rhombohedral bismuth selenide in #166 by PET-OMat-S+D3(BJ) (machine-learned potential) → atomic volume 28.4 Å³/atom [measured: volume 28.38 Å³/atom (diffraction)]
vacancy-ordered double perovskite rubidium hexabromostannate in #225 by PET-OMat-S+D3(BJ) (machine-learned potential) → atomic volume 34.1 Å³/atom
silicon carbide in #187 by SevenNet-l3i5 (machine-learned potential) → atomic volume 8.3 Å³/atom [measured: SiC (R3m): volume 10.35 Å³/atom (diffraction)]
cadmium mercury telluride (CdHg5Te6) in #5, under biaxial strain of +3% in the (001) plane by PBE → atomic volume 35.2 Å³/atom
iridium nickel silicide (IrNi7Si8) in #8, under biaxial strain of +3% in the (001) plane by GFN1-xTB (tight binding) (remark: doubtful: it relaxed to a cell whose proportions differ from the given one's by over 8%) → atomic volume 14.5 Å³/atom
Li3Pd intermetallic in #139 by r2SCAN → atomic volume 14.5 Å³/atom [measured: Li3Pd (Fm-3m): volume 14.80 Å³/atom (diffraction)]
SnSi7C8 in Cm by PBEsol → atomic volume 11.0 Å³/atom
B2 RuTa by PBEsol → atomic volume 15.5 Å³/atom [measured: volume 16.19 Å³/atom (diffraction)]
W3MoS8 in Imm2, -3% uniaxial strain along [100] by PBE+D3(BJ) → atomic volume 17.0 Å³/atom
HfGe2SiO8 in #47 by SevenNet-l3i5 (machine-learned potential) → atomic volume 10.1 Å³/atom
NaLaHf2O6 in Amm2 by MACE-MPA-0 (machine-learned potential) → atomic volume 13.9 Å³/atom
ordered Ge0.25Si0.75O2 in #143, under biaxial strain of +1.2% in the (0001) plane by PET-OMAD-S (machine-learned potential) → atomic volume 16.7 Å³/atom
iridium platinum oxide (IrPtO4) in #47 by MACE-MPA-0 (machine-learned potential) → atomic volume 11.2 Å³/atom
sillimanite (Al2SiO5) by MACE-MPA-0 (machine-learned potential) → atomic volume 10.7 Å³/atom [measured: volume 10.37 Å³/atom (diffraction)]
InGaPAs in R3m, +1.5% uniaxial strain along [0001] by PBEsol → atomic volume 24.2 Å³/atom
MgZn4O5 in R3m, at 10 GPa by MACE-MPA-0+D3(BJ) (machine-learned potential) → atomic volume 11.4 Å³/atom
Fe2Co7Pd intermetallic in #156 by PET-OMat-S (machine-learned potential) → atomic volume 11.5 Å³/atom
VPF in Cmmm by PBEsol (remark: not the ground state) → atomic volume 14.1 Å³/atom
ordered Ga0.5Al0.5As0.5Sb0.5 in #160, under biaxial strain of +0.8% in the (0001) plane by PBEsol → atomic volume 26.3 Å³/atom
cadmium antimonide (Cd3Sb2) in #224 by PET-OMat-S (machine-learned potential) → atomic volume 32.3 Å³/atom
A-type scandium oxide by PBEsol → atomic volume 10.8 Å³/atom [measured: Sc2O3 (Ia-3): volume 11.96 Å³/atom (diffraction)]
ScSb3Se4Te2 in R3m, -1% biaxial strain in the (0001) plane by LDA → atomic volume 26.5 Å³/atom
cubic perovskite calcium stannate in #221 by PBEsol → atomic volume 13.0 Å³/atom [measured: volume 12.28 Å³/atom (diffraction)]
magnesium zinc oxide (MgZn2O3) in #156, P = 6 GPa by SevenNet-0 (machine-learned potential) → atomic volume 11.8 Å³/atom
PdPtGeSi in Pm, -1.5% biaxial strain in the (100) plane by PET-MAD-S 1.6 (machine-learned potential) → atomic volume 15.4 Å³/atom
cadmium zinc sulfide (CdZn5S6) in #156, under biaxial strain of -1.5% in the (0001) plane by MACE-MPA-0 (machine-learned potential) → atomic volume 20.7 Å³/atom
ordered Ba1.5Sr0.5HfO4 in #38 by PBEsol → atomic volume 16.0 Å³/atom
nickel orthotellurate in #146, under biaxial strain of -2% in the (0001) plane by MACE-MPA-0 (machine-learned potential) → atomic volume 10.5 Å³/atom [measured: unstrained Ni3TeO6 (R3): volume 10.34 Å³/atom (diffraction)]
Cu3Ag3Sn2 intermetallic in #99 by MACE-MPA-0 (machine-learned potential) → atomic volume 17.2 Å³/atom
ordered SnS1.5Se0.5 in #156 by rev-vdW-DF2 → atomic volume 22.8 Å³/atom
NbWS4 in Cm by PBE+D3(BJ) → atomic volume 17.8 Å³/atom
Mg2TiGeO6 in R3 by PBE → atomic volume 10.3 Å³/atom